Simulation summary

crystal, space group, case, theory, remark, result, experiment
stishovite (SiO2), -, "point defect Li_Si, on 1 of 8 sublattice sites", DD-r²SCANH, -, calculated largest gap near E_F 6.369 eV; calculated highest occupied to lowest unoccupied eigenvalue gap 0.000 eV; net magnetic moment of the simulation cell (spin only) 3 Bohr magnetons; largest on-site spin moment 0.365 Bohr magnetons, "undoped SiO2 (P42/mnm): optical gap 8.75 eV (single crystal, 290 K, optical absorption threshold)"
Ga-III, I4/mmm, "(110) surface, 10.0 Å film", PBEsol+D3, -, calculated electronic band gap 0.00 eV, "bulk Ga (phase not stated): band gap 0 eV (a metal, no gap)"
MgCrGaS4, Imma, "neutral Mg vacancy, 28-atom cell", r²SCAN+rVV10, -, net magnetic moment of the simulation cell (spin only) 10 Bohr magnetons; largest on-site spin moment 2.753 Bohr magnetons, -
(11-20)-oriented AgAu2RhSc4 surface, R-3m, thickness t = 11.8 Å, r²SCAN+SOC, -, calculated electronic band gap 0.00 eV, -
CdI2-type NiO2, -, -, r²SCAN+D3(BJ), doubtful, c-axis length 4.399 Å, -
(110)-oriented Rh2TaHf3 surface, P4/mmm, thickness t = 4.6 Å, HSE06, -, calculated electronic band gap 0.00 eV, -
SrGaAlS4, P4/nbm, "Hg substituting for Al, 1 in 4", PBEsol, doubtful, net magnetic moment of the simulation cell (spin only) 0.159 Bohr magnetons; largest on-site spin moment 0.020 Bohr magnetons, -
Sn5Se5S, C2/m, "(100) surface, 12.2 Å film", HSE12s, -, workfunction 5.34 eV, -
RuNb2, I4/mmm, "neutral point defect N_i, supercell of 27 atoms", WC, -, DOS near E_F (about ±0.4 eV) 0.846 states/eV per atom, -
thortveitite-type V2Mn2O7, -, -, PBEsol+DMFT, -, largest screened d-shell local moment in the paramagnetic phase 4.771 Bohr magnetons; highest instantaneous on-site magnetic moment of the d electrons 4.795 Bohr magnetons, -
Ag2GeS3, P2_1/c, -, TM, doubtful: it includes the strain energy of another functional's geometry, ΔE_f -0.20 eV/atom, "Ag2GeS3 (Cmc21): formation enthalpy -198 kJ/mol (298 K, EMF)"
InAgNi2, P-6m2, "point defect Mg_In (9-fold site), on 1 of 9 sublattice sites", HISS, -, DOS near E_F (about ±0.4 eV) 0.393 states/eV per atom, -
(100)-oriented Au2Ba8P surface, C2/m, thickness t = 13.2 Å, HSE06, -, workfunction 2.42 eV, -
(11-20)-oriented Ir2CaO6 surface, P-31m, thickness t = 7.9 Å, r²SCAN, -, largest on-site spin moment 0.625 Bohr magnetons, -
Al2CoHf, P4/mmm, "point defect Zr_Hf, on 1 of 8 sublattice sites", r²SCAN, -, cell parameter a 2.942 Å; c-axis length 6.916 Å; mean dopant-site bond length (CN = 12) 2.959 Å; atomic volume change ΔΩ/Ω_0 0.227 %, -
(101)-oriented PtZr4Si surface, P4/mcc, thickness t = 4.2 Å, WC, -, calculated electronic band gap 0.00 eV, -